Crystal; Symmetry; Case; Method; Remark; Result; expt.
SmNiO3; R-3; -; HSE06; -; volume 10.8 Å³/atom; SmNiO3 (Pnma): volume = 10.96 Å³/atom (diffraction)
W3PbCs2O12; P4_332; -; r2SCAN; -; volume 15.9 Å³/atom; -
Ti8Co17Al7; Fm-3m; interstitial H; r2SCAN; -; "binding energy of one added H atom -0.15 eV; volume that one added H atom takes up 1.6 Å³; change of the cell's net moment with one H atom added -0.99 μB; net moment lost on adding one H atom 0.99 μB"; -
Ti2Sb3S4; P-1; -; r²SCAN+D3; -; formation energy -0.98 eV/atom; -
ZnSbAsO6; P42nm; -; HSE06; -; "calculated least direct gap 2.56 eV; calculated band gap with spin-orbit coupling 2.56 eV"; -
CoFeAs; F-43m; compare: mixture; PBEsol; -; "volume in PBEsol 13.45 Å³ per atom; formation energy in PBEsol -0.109 eV per atom; largest moment on an atom in PBEsol 2.76 μB"; -
Zn15PdP32; P1; -; r2SCAN; -; formation energy -0.31 eV/atom; -
Sr2HfGeO6; I4/m; -; r2SCAN; -; "electrons' distance to the next band at their edge 0.77 eV; holes' least distance to the next band, among the states near their edge 0.00 eV; hole mass in the lightest direction 1.14 mₑ; hole mass in the heaviest direction 2.61 mₑ; distance from the holes' edge to the other spin's 0.00 eV; holes' distance to the next band at their edge 0.00 eV"; -
Ni15YSb4(131); P4/m; -; RPBE; on (131), nearest to Ni; "barrier to splitting adsorbed CO2 in RPBE 0.40 eV; transition-state energy for splitting CO2 in RPBE -0.09 eV; energy of CO2's fragments side by side in RPBE -1.04 eV"; -
ReNi23Si8; P4/mmm; -; r2SCAN; -; net magnetic moment 0.12 μB/atom; -
Ni2Pd3Te5Se5; Cm; (60-1) surface, no spin; r²SCAN+rVV10; -; surface energy 0.34 J/m2; -
Ti3BeGe4Sb2; P4/nmm; -; r2SCAN; -; calculated band gap 0.00 eV; -